Calculated properties

spinel Y2CdSe4 (space group #227) | G0W0 with spin-orbit coupling | calculated energy band gap 1.89 eV
ZnSc2O4 (space group #227) | DD-RSH-CAM with spin-orbit coupling | calculated energy band gap 6.39 eV
BiZn2VO6 (space group P-1) | hybrid DFT (HSE06) | calculated energy band gap 3.97 eV [experiment: band gap = 2.4 eV (powder, diffuse reflectance)]
ordered Sc0.5In0.5N (space group #33) | hybrid DFT (HSE06) | calculated energy band gap 3.10 eV
ordered GeTe0.5S0.5 (space group #11) | HSE06 with spin-orbit coupling | calculated energy band gap 0.85 eV
sulvanite-type copper tantalum sulfide (space group #215) | hybrid DFT (HSE06) | calculated energy band gap 2.98 eV [experiment: band gap = 2.75 eV (powder, optical measurement)]
orthorhombic GeS (space group Pnma) | HSE06 with spin-orbit coupling | calculated energy band gap 1.68 eV [experiment: band gap = 1.8 eV (300 K)]
LaCO (space group C2/m) | r²SCANh | calculated energy band gap 4.22 eV
gadolinium bismuthide (space group #123) | DFT (r2SCAN) | calculated energy band gap 0.00 eV
calcium pyrotantalate (space group #227) | hybrid DFT (HSE06) | calculated energy band gap 3.85 eV
Ni4As3Se5 (space group #146) | r²SCAN+rVV10 | calculated energy band gap 0.00 eV
LiSr4CuO4(CO3)2 (space group #121) | hybrid DFT (HSE06) | calculated energy band gap 2.80 eV
Hg2CdZnS4 (space group I-42m) | an optimally tuned hybrid with spin-orbit coupling | calculated energy band gap 1.67 eV
ordered HgTe0.75S0.25 (space group #115) | DFT (r2SCAN) | calculated energy band gap 0.00 eV
BaCdSe2 (space group #62) | HSEsol | calculated energy band gap 2.07 eV
Sr4IrO6 (space group #167) | hybrid DFT (HSE06) | calculated energy band gap 1.41 eV
ordered Cd0.75Zn0.25O (space group #31) | G0W0 with spin-orbit coupling | calculated energy band gap 0.99 eV [experiment: Cd0.75Zn0.25O (alloy, Fm-3m): optical gap = 2.8 eV]
lanthanum oxyorthosilicate (space group #14) | r²SCAN0 | calculated energy band gap 7.28 eV [experiment: optical gap = 4.94 eV (undoped, indirect Tauc plot, diffuse reflectance)]
AgHg2AlS4 (space group I-42m) | DD-r²SCANH with spin-orbit coupling | calculated energy band gap 1.77 eV
Rb2TeO3 (space group P-3) | hybrid DFT (HSE06) | calculated energy band gap 4.77 eV
Al2Ge2O7 (space group #15) | hybrid DFT (HSE06) | calculated energy band gap 5.69 eV
lead(II) sulfide (space group #62) | hybrid DFT (HSE06) | calculated energy band gap 1.69 eV [experiment: PbS (phase not stated): band gap = 0.41 eV (direct, bulk)]
Pb2Tm6MnS14 (space group #143) | hybrid DFT (HSE06) (remark: 4f levels left out) | calculated energy band gap 1.21 eV
2H-tin disulfide (space group #164) | DD-r²SCANH with spin-orbit coupling | calculated energy band gap 2.61 eV [experiment: band gap = 2.1 eV (berndtite)]